Simulation summary

RPBE run on TaRuIrCo (Pmmm) finished: computed energy gap = 0.0 eV
LDA run on hexagonal Gd2O3 (P-3m1) finished: computed energy gap = 2.8 eV [measured: Gd2O3 (Ia-3): band gap = 5.5 eV]
GW (G₀W₀@PBE) run on HfO2 (P42/nmc) finished: computed energy gap = 6.3 eV [measured: HfO2 (phase not stated): band gap = 6.0 eV (gate oxide)]
HSE03 run on Li₂BiNbO₆ (No. 225), lattice fixed to that of Li₂TaNbO₆ finished: computed energy gap = 3.0 eV
LDA run on Fe3Co (Cmmm), +3% uniaxial strain along [010], other dimensions held finished: computed energy gap = 0.0 eV
LDA run on In2Al2SbPAs2 (P1) finished: computed energy gap = 0.2 eV
HSE06 run on zinc-blende aluminum monophosphide finished: computed energy gap = 2.4 eV [measured: band gap = 2.45 eV (300 K, indirect absorption edge)]
LDA run on YScAlN3 (P3m1), +1.6% uniaxial strain along [1-100] finished: computed energy gap = 0.3 eV
GW (G₀W₀@PBEsol) run on Li₂TaNbS₆ (No. 146) finished: computed energy gap = 1.5 eV
r²SCAN run on cubic K3Bi (Fm-3m), +1% uniaxial strain along [110] (remark: doubtful) finished: computed energy gap = 0.7 eV
rSCAN run on B1 sodium bromide finished: computed energy gap = 4.7 eV [measured: band gap = 7.5 eV (NaCl structure)]
HSE06@PBE run on CdSnO2 (P4mm), on the lattice of MgSnO2 finished: computed energy gap = 1.0 eV
PBE0 run on KLaTi₂O₆ (No. 225) (remark: doubtful: the cells may differ in a second way, such as a distortion that only some of them made, so their differences needn't come from the stated change) finished: computed energy gap = 3.8 eV
HSE06@PBE run on 2H-stannic sulfide (No. 164), -0.5% (0001) biaxial strain finished: computed energy gap = 2.1 eV [measured: unstrained SnS2 (P-3m1): band gap = 2.34 eV (indirect absorption edge at 5-300 K)]
PBEsol run on L12 Ni₃Mn, under biaxial strain of +1% in the (111) plane, other dimensions fixed finished: computed energy gap = 0.0 eV [measured: unstrained Ni3Mn (ordered fcc, Pm-3m): band gap = 0 eV (metallic, no gap)]
HSE06@PBE run on GaAlN₂ (No. 156) finished: computed energy gap = 3.8 eV
rev-vdW-DF2 run on GaAlBN3 (P3m1) finished: computed energy gap = 1.5 eV
LDA run on GaAlAsSb (No. 156), +1.2% axial strain in the [11̄00] direction finished: computed energy gap = 0.0 eV
vdW-DF-C09 run on Ge₅STe₄ (No. 139) (remark: doubtful: the gap is so narrow that the bands may be crossed or inverted) finished: computed energy gap = 0.1 eV
PBE+D3(BJ) run on WSSe (No. 156) finished: computed energy gap = 0.5 eV [measured: WSSe (P3m1): optical gap = 1.9 eV (film, 1 layer, 0 K, photoluminescence)]
PBE0@PBE run on t-zirconium(IV) oxide, -2.4% (001) biaxial strain finished: computed energy gap = 6.9 eV [measured: unstrained ZrO2 (tetragonal, P42/nmc): band gap = 5.8 eV]
SCAN run on WGeSi (No. 107), +3% (001) biaxial strain finished: computed energy gap = 0.0 eV
PBE run on Hf₃TiSe₄Te₄, ultrathin sheet finished: computed energy gap = 0.0 eV
HSE06 run on ZrTi3O8 (Cm), at 20 GPa finished: computed energy gap = 3.9 eV